Computed values

## SrH2 (strontium dihydride), (001)-cut slab, about 14 Å thick
DFT-PBE results
electron affinity: 1.2 eV

## BN (boron nitride), Si on the N site (SiN) in a sheet, 1 in 16
DFT-PBEsol results
remark: doubtful
electron affinity: 4.6 eV

## Si2GeC (P-4m2)
PET-OMat-S (machine-learned potential) results
volume: 15 Å³/atom

## ZnCd4Se3S2 (Cm)
DFT-PBEsol results
E_form: -0.6 eV/atom

## ferruccite (sodium borofluoride) (Cmcm), (001) facet, 13.7 Å film
DFT-PBEsol results
valence band maximum below the vacuum level: 9.2 eV

## Al3Ga3N5P (P3m1)
DFT-PBE results
D(E) averaged from about 0.4 eV below to about 0.4 eV above EF: 0.060 states/eV per atom

## Si2GeN4 (P21/m), C substituting for N (site 2 of 4), 1 in 16
RPBE results
remark: doubtful: it includes the strain energy of another functional's geometry
substitution energy: 2.8 eV

## ReTe2 (rhenium ditelluride) (Pa-3), (001) facet, 13.1 Å film
DFT-PBE results
WF: 4.0 eV

## GeSb2Te4 (GST-124) (R3m), 2D sheet, 1 layer
hybrid DFT (HSE06) results
remark: doubtful
valence band maximum below the vacuum level: 5.4 eV

## MoNbC2 (P-3m1), neutral vacant Nb site (VNb), 36-atom cell, from the pure elements
DFT-PBEsol results
ΔEf: 5.0 eV

## M'-yttrium orthotantalate (P2/c), Zr on the Y site (ZrY), 1 in 4
DFT-PBE results
total magnetic moment per cell: 0.993 μB
max. atomic spin moment ms: 0.145 μB

## LaLuO3 (lanthanum lutetium oxide) (P3m1), (11-20) facet, 3.8 Å film
DFT-PBEsol results
valence band maximum below the vacuum level: 4.5 eV

## Ge3H, 2D sheet, with Br for the outermost H
r²SCAN+D3(BJ) results
valence band maximum below the vacuum level: 5.7 eV

## SbVSe4 (Imma)
SevenNet-l3i5 (machine-learned potential) results
volume: 25 Å³/atom

## InAgBr4 (P21/c)
PET-OMat-S+D3(BJ) (machine-learned potential) results
volume: 29 Å³/atom

## Fe3MnB2 (Fmm2)
PET-OMat-S (machine-learned potential) results
remark: without LO-TO splitting
maximum zone-center phonon frequency (no LO-TO splitting): 563 cm-1

## lonsdaleite (C) (P63/mmc)
DFT-PBEsol results
lattice parameter a: 2.502 Å
length of lattice vector c: 4.166 Å
D_calc: 3.532 g cm⁻³
mean nearest-neighbour (NN) spacing: 1.537 Å
d_min (non-H atoms only): 1.537 Å
lab value: a = 2.49, c = 4.144 Å (diffraction); C (lonsdaleite (hexagonal diamond), P63/mmc): density = 3.51 g/cm³ (calculated density)

## Al2Sc3N5 (C2/m)
DFT (r2SCAN) results
average distance from Al to its 6 nearest neighbors: 2.131 Å

## BaAl2P2 (P63/mmc)
DFT-PBE results
lattice parameter a: 3.975 Å
length of lattice vector c: 17.92 Å

## MoSnSrO6 (P312), (11-20) facet, 5.3 Å film
DFT-PBE results
valence band maximum below the vacuum level: 7.0 eV

## FeMnIn2O6 (P-6m2), Sn on the In site (SnIn), 12.5% Sn
DFT (r2SCAN) results
remark: not the ground state
D(E) averaged from about 0.4 eV below to about 0.4 eV above EF: 0.131 states/eV per atom
spin polarisation near the Fermi level: -29.46 %
total magnetic moment per cell: 34.67 μB
max. atomic spin moment ms: 3.750 μB

## NbMoS4 (P-6m2), neutral Nb on the Mo site (NbMo), under -1.2% of biaxial strain in the (0001) plane, 24-atom cell
PBE+D3(BJ) results
average displacement of first-nearest-neighbor atoms away from the defect site: 0.032 Å
displacement d_max of the most displaced host atom: 0.032 Å

## LiSrIn3P4 (P-43m)
PBE0 results
computed largest eigenvalue gap in the neighborhood of the Fermi level: 1.840 eV
computed energy of the lowest unoccupied state relative to the highest occupied state: 1.840 eV

## VOCl, sheet
DFT-PBEsol results
WF: 5.2 eV

## Al5GaSb6 (Cm), neutral vacant Sb site (VSb) (site 4 of 6), 36-atom cell, from the pure elements
MACE-MPA-0 (machine-learned potential) results
ΔEf: 3.0 eV

## Al2SrSi2 (P-3m1), (11-20) facet, 12.5 Å film
WC results
remark: doubtful: it includes the strain energy of another functional's geometry
surface energy: 0.9 J/m^2

## CoNi2Al3 (P-3m1), (10-10) surface, 17.5 Å film
DFT-PBEsol results
WF: 4.5 eV

## LiLu4AlSe8 (F-43m), neutral Se vacancy (next to 1 Al), 28-atom cell
PBE0@PBE results
computed largest eigenvalue gap in the neighborhood of the Fermi level: 2.060 eV
computed energy of the lowest unoccupied state relative to the highest occupied state: 2.060 eV

## AlSc3N4 (Pmmm)
DFT (r2SCAN) results
volume: 11 Å³/atom

## SnSi5 (P3m1)
PET-MAD-S 1.6 (machine-learned potential) results
volume: 22 Å³/atom

## Al12ZrHf3 (Amm2)
MACE-MPA-0 (machine-learned potential) results
polycrystalline shear wave velocity: 3.734 km/s
Debye temperature from elastic constants: 478.9 K

## BiSbSeTe2 (P21/m), 2D sheet, 1 layer
hybrid DFT (HSE06) results
computed electronic band gap: 1.2 eV